TlBiPo2 [Fd-3m] by r²SCAN+rVV10 → volume 36.4 Å³ per atom
CuPt-ordered In0.5Ga0.5Sb [R3m] by r²SCAN+rVV10 → volume 31.6 Å³ per atom
La2PtSi2 [Cmcm] by r2SCAN → volume 23.8 Å³ per atom
PbCdO3 [Pnma] by r2SCAN → volume 13.4 Å³ per atom
LiSbO3 [C2/m] by HSE06 → volume 11.6 Å³ per atom [expt.: LiSbO3 (Pnna): volume = 10.78 Å³/atom (diffraction)]
Cu7B6S6 [R-3] by HSE06 → volume 14.6 Å³ per atom
MgB2C2 [Pnnm] by PBEsol → volume 9.2 Å³ per atom
NaLiBeCl4 [I-4] by PBE → volume 25.8 Å³ per atom
BaPb2Sb2 [P-3m1] by optB86b-vdW → volume 37.7 Å³ per atom
SrRhAsH [P4/nmm] by r2SCAN → volume 17.9 Å³ per atom
Li6AsTeI [Cmcm] by r²SCAN+rVV10 → volume 21.7 Å³ per atom
KBaP [P6_3/mmc] by LAK → volume 31.9 Å³ per atom
NbReO6 [C2/m], treated as non-magnetic by r2SCAN → volume 16.3 Å³ per atom
SbSeOF7 [Cm] by r2SCAN → volume 15.9 Å³ per atom
SmAuAs2 [Pnma] by r2SCAN → volume 21.4 Å³ per atom
Cs3Cd2Tl10 [I4mm] by r2SCAN → volume 36.0 Å³ per atom
KBaF3 [R3c] by r2SCAN → volume 21.8 Å³ per atom
ZrTi2BeN [Cmcm] by r2SCAN → volume 13.7 Å³ per atom
LuYBi2 [R-3m] by r²SCAN+rVV10 → volume 30.2 Å³ per atom
ScCuSn [F-43m], treated as non-magnetic by PBE → volume 20.2 Å³ per atom
Cs2InBi [Ibca] by r2SCAN → volume 48.8 Å³ per atom
Cu3SeS5 [P21/c] by r²SCAN+rVV10 → volume 16.4 Å³ per atom
Cs3Cd8Sn [I-4m2] by r2SCAN → volume 34.3 Å³ per atom
chalcopyrite MgSiP2 by PBE → volume 21.2 Å³ per atom [expt.: volume = 20.65 Å³/atom (diffraction)]